AlGa2PAs2 (#119) / HSE06 / lattice constant a: 3.965 Å / c-axis lattice parameter: 16.84 Å / calculated density: 4.355 g/cm³ / mean nearest-neighbor separation: 2.419 Å / average distance between Al and its 4 nearest neighbours: 2.446 Å
ZrAgIn (#63) / r²SCAN / lattice constant a: 4.759 Å / lattice parameter b: 8.246 Å / c-axis lattice parameter: 6.248 Å / calculated density: 8.503 g/cm³ / mean nearest-neighbor separation: 2.873 Å / average distance between Ag and its 11 nearest neighbours: 3.042 Å
Ba2CaSeO6 (#225) / HSE06 / lattice constant a: 8.184 Å / calculated density: 5.935 g/cm³ / mean nearest-neighbor separation: 2.071 Å
cubic perovskite CsMgCl3 (#221) / r²SCAN / lattice constant a: 5.078 Å / calculated density: 3.341 g/cm³ / mean nearest-neighbor separation: 2.750 Å / average distance between Cs and its 12 nearest neighbours: 3.591 Å [lab value: CsMgCl3 (hexagonal, CsNiCl3 type, P63/mmc): density = 3.09 g/cm³ (single crystal, X-ray density)]
eta-AuSn4 (#68), under uniaxial strain of -3% in the [100] direction / r²SCAN / lattice constant a: 6.295 Å / lattice parameter b: 12.20 Å / c-axis lattice parameter: 6.570 Å / calculated density: 8.845 g/cm³ / mean nearest-neighbor separation: 2.871 Å / shortest bond length from Au to its first coordination sphere: 2.871 Å [lab value: AuSn4 (Ccce): a = 6.516 Å (298 K, Bond X-ray diffractometry, on the paper's own axes); unstrained AuSn4 (Aea2): density = 8.931 g/cm³ (297.8 K, specific gravity of alloy at this composition)]
Ti3Ir2Ge3 (P-62m) / PBEsol / lattice constant a: 7.036 Å / c-axis lattice parameter: 2.894 Å / calculated density: 9.984 g/cm³ / mean nearest-neighbor separation: 2.612 Å
Co2Pt (#164) / r²SCAN / lattice constant a: 2.637 Å / c-axis lattice parameter: 6.262 Å / calculated density: 13.78 g/cm³ / mean nearest-neighbor separation: 2.486 Å / average distance between Co and its 12 nearest neighbours: 2.589 Å
rhombohedral LaAlO3 (R-3c), +0.8% uniaxial strain along [0001] / r²SCAN / lattice constant a: 5.360 Å / c-axis lattice parameter: 13.21 Å / calculated density: 6.481 g/cm³ / mean nearest-neighbor separation: 2.029 Å / shortest bond length from O to its first coordination sphere: 1.906 Å / distance from O to its farthest first-shell neighbor: 1.906 Å [lab value: unstrained LaAlO3 (pseudo-cubic perovskite, R-3c): a = 3.79 Å (single crystal, pseudo-cubic lattice parameter); unstrained LaAlO3 (rhombohedral perovskite, R-3c): density = 6.51 g/cm³]
La2Pt2Zn (#12) / PBEsol / lattice constant a: 7.260 Å / lattice parameter b: 8.579 Å / c-axis lattice parameter: 4.513 Å / calculated density: 11.06 g/cm³ / mean nearest-neighbor separation: 2.803 Å / average distance between Pt and its 10 nearest neighbours: 2.958 Å
LuCo2Ge2 (I4/mmm), +3% uniaxial strain along [001] / r²SCAN / lattice constant a: 3.845 Å / c-axis lattice parameter: 10.29 Å / calculated density: 9.561 g/cm³ / mean nearest-neighbor separation: 2.448 Å / shortest bond length from Ge to its first coordination sphere: 2.307 Å / distance from Ge to its farthest first-shell neighbor: 2.595 Å
ZnWO4 (#13), under uniaxial strain of -1.2% in the [001] direction / r²SCAN / lattice constant a: 4.694 Å / lattice parameter b: 5.752 Å / c-axis lattice parameter: 4.854 Å / calculated density: 7.938 g/cm³ / mean nearest-neighbor separation: 1.865 Å / shortest bond length from W to its first coordination sphere: 1.790 Å [lab value: ZnWO4 (P2/c): a = 4.698, b = 5.722, c = 4.928 Å (powder XRD, on the paper's own axes); unstrained ZnWO4 (sanmartinite, P2/c): density = 7.872 g/cm³ (X-ray density)]
LaYCN2O2 (#156), 10 GPa / HSE06 / lattice constant a: 3.752 Å / c-axis lattice parameter: 8.114 Å / calculated density: 5.032 g/cm³ / mean nearest-neighbor separation: 1.800 Å / shortest bond length from N to its first coordination sphere: 1.214 Å / distance from N to its farthest first-shell neighbor: 1.217 Å